At the PW91 level, wurtzite CdSe (P63mc) (+0.8% biaxial strain in the (0001) plane) shows a lowest optical phonon at the zone centre (negative if imaginary) of 29.74 cm⁻¹.
According to PBE, CNNbTa (P3m1) (+0.5% (0001) biaxial strain) has a volume of 11.0 Å³ per atom.
At the PBE level, Ga3AlSb4 (P-4m2) shows a volume of 30.0 Å³ per atom.
At the LDA level, intermetallic PtCuAl₂ (P3m1) shows a density of states within about 0.2 eV of the Fermi level of 0.382 states/eV per atom and a mean Fermi velocity of 6.915 10⁵ m/s.
According to PBEsol, Ti4Nb2CN5 (P-3m1) has a density of states within about 0.4 eV of the Fermi level of 0.351 states/eV per atom.
According to MACE-MPA-0 (machine-learned potential), AsIn₄P₂Sb (P-4m2) (at a pressure of 4 GPa) has a volume of 27.7 Å³ per atom.
At the LDA level, CaZnO₂ (calcium zinc oxide) (P3m1) (-4.5% equibiaxial strain in (11-20), other strain components zero) shows a lowest optical phonon at the zone centre (negative if imaginary) of 94.45 cm⁻¹, a mean electronic relative permittivity of 4.206 and a long-wavelength refractive index (mean over directions) of 2.051.
According to LDA, Cr2W3N5 (P-6m2) (remark: doubtful: it includes the strain energy of another functional's geometry) has a formation energy of -0.63 eV per atom.
According to PET-MAD-S 1.6 (machine-learned potential), intermetallic Ag₃In (Cm) has a formation energy of 0.01 eV per atom.
According to PBE, ordered Mg₀.₇₅Zn₀.₂₅O (P4/mmm) (remark: doubtful: it includes the strain energy of another functional's geometry) has an energy relative to the R-3m structure of -2.27 meV/atom.
At the HSE06@PBE level, Cd2ZnS3 (P3m1) shows a calculated band gap of 2.08 eV.
As measured, BaTiO3 (P4mm) has a smallest direct gap of 3.13 eV (tetragonal, single crystal, 298 K, from k^2 extrapolation, optical absorption edge). According to HSE06, tetragonal perovskite barium titanium oxide has a calculated smallest direct gap of 3.664 eV.
According to MACE-MPA-0 (machine-learned potential), CCrNNb (P3m1) has a shear modulus (Hill average) of 114.0 GPa, a Young's modulus (Hill average) of 296.8 GPa, an elastic constant C11 of 376.7 GPa, an elastic constant C12 of 144.6 GPa, an elastic constant C13 of 196.8 GPa and an elastic constant C33 of 437.2 GPa.
According to r2SCAN, BN₂Na₃ (P2₁/c) (-0.8% (100) biaxial strain) has a longest distance from N to its first shell of neighbours of 1.347 Å.
According to HSE06, Al2NP (P-6m2) has a calculated smallest direct gap of 1.813 eV.
According to PET-MAD-S 1.6 (machine-learned potential), ordered Ta₀.₅Nb₀.₅N (P-6) has a formation energy of -1.29 eV per atom.
According to PET-OMat-S+D3(BJ) (machine-learned potential), ScB7N8 (Cmm2) has a formation energy of -1.02 eV per atom.
At the LDA level, Ru₅Si₃ (ruthenium silicide) (Pbam) (+2.4% uniaxial deformation along [001]) shows a density of states within about 0.4 eV of the Fermi level of 0.715 states/eV per atom, an energy relative to the unstrained cell of 7.331 meV/atom and a uniaxial stress, positive in tension of 7.514 GPa.
At the PBE level, Ba2ZrTiO6 (Fm-3m) shows a hole mass (harmonic mean over directions) of 1.201 m_e.
At the optB88-vdW level, a sheet of FeS (iron monosulfide) (uniaxially strained in-plane by -0.75%, normal to a shortest lattice vector) shows a density of states within about 0.2 eV of the Fermi level of 0.543 states/eV per atom, an energy relative to the unstrained cell of 0.090 meV/atom and a uniaxial stress, positive in tension of -0.303 N/m.
According to PBE, L12 Pt₃Zn (Pm-3m) has an elastic constant C44 of 97.80 GPa, a Poisson's ratio (Hill average) of 0.348, a longitudinal speed of sound in a polycrystal of 4.185 km/s, a transverse speed of sound in a polycrystal of 2.021 km/s and an elastic Debye temperature of 272.9 K.
At the LAK level, WO3 (Pm-3m) shows a lowest optical phonon at the zone centre (negative if imaginary) of -291.4 cm⁻¹.
At the rigid-ion Morse (force field) level, O₆Si₂Ti (C2) (+1.6% uniaxial deformation along [010]) shows an energy relative to the unstrained cell of 0.642 meV/atom and a uniaxial stress, positive in tension of 0.900 GPa.
At the PBE level, ReS₂Se₂W (P3m1) shows a density of states within about 0.2 eV of the Fermi level of 0.493 states/eV per atom.
At the MACE-MPA-0 (machine-learned potential) level, Ge₂Pd₃Si₂Zr (Pm) shows a shear modulus (Hill average) of 28.54 GPa, a Young's modulus (Hill average) of 78.45 GPa, a Poisson's ratio (Hill average) of 0.374, a longitudinal speed of sound in a polycrystal of 4.328 km/s, a transverse speed of sound in a polycrystal of 1.940 km/s and an elastic Debye temperature of 254.6 K.
At the PBE+D3(BJ) level, Cl₄I₄SbV (Pmmm) (strained +3% in shear between [100] and [001]) shows a calculated band gap of 0.00 eV.
Measurements on unstrained NiAs2 (Pnnm) find a volume of 16.29 Å³/atom (diffraction). At the PBE level, NiAs₂ (nickel diarsenide) (C2/c) (+3% uniaxial deformation along [001]) shows a volume of 18.3 Å³ per atom.
At the HSEsol level, O₆Pb₂SbV (Amm2) shows a magnetic moment of 0.19 μB per atom.
According to rev-vdW-DF2, 3R-MoSSe (R3m) has a hole mass (harmonic mean over directions) of 0.844 m_e.
According to HSE06@PBE, CdZnTe2 (P3m1) (-3% uniaxial strain along [11-20]) has a calculated band gap of 1.25 eV.
Experiment gives unstrained TaN (P63/mmc) a volume of 9.89 Å³/atom (diffraction). At the optB88-vdW level, TaN (tantalum(III) nitride) (P6₃/mmc) (-1.5% (0001) biaxial strain) shows a volume of 10.5 Å³ per atom.
At the PBE level, InSi (P6₃mc) shows a density of 4.309 g/cm³, a mean distance to the nearest neighbour of 2.594 Å, a lattice constant a of 4.058 Å, a lattice constant c of 7.722 Å and a shortest distance from In to another atom of 2.594 Å.